Calculations on CaSb₂TiS₆ [R3, no. 146] with PBEsol+U yield a calculated smallest direct gap of 0.739 eV.
With GGA-PBEsol, we obtain for ordered In₀.₅Al₀.₅Sb [Cm, no. 8] (+1% uniaxial strain along [001]) a calculated smallest direct gap of 0.432 eV.
Calculations on Cs₃CoBr₅ [I4/mcm, no. 140] (spins alternating (101) planes) with PBEsol+U yield a calculated smallest direct gap of 2.639 eV.
When LiGaO2 (Pna21) is measured, the optical gap is 5.6 eV (at an unstated temperature, on a sample made by ion exchange). With HSE06@PBE, we obtain for LiGaO2 [P4/mmm] a calculated smallest direct gap of 2.416 eV.
With HSE, we obtain for half-Heusler TiPdSn a calculated smallest direct gap of 1.762 eV.
Calculations on ordered Mg₀.₅Cd₀.₅Se [P6₃mc, no. 186] (on the lattice of MgZnSe2) with HSE06@PBE yield a calculated smallest direct gap of 2.416 eV.
With GGA-PBE, we obtain for HfSn₅N₈ [F4̄3m, no. 216] a calculated smallest direct gap of 0.960 eV.
With optB86b-vdW, we obtain for a sheet of InGaSSe a calculated smallest direct gap of 1.283 eV.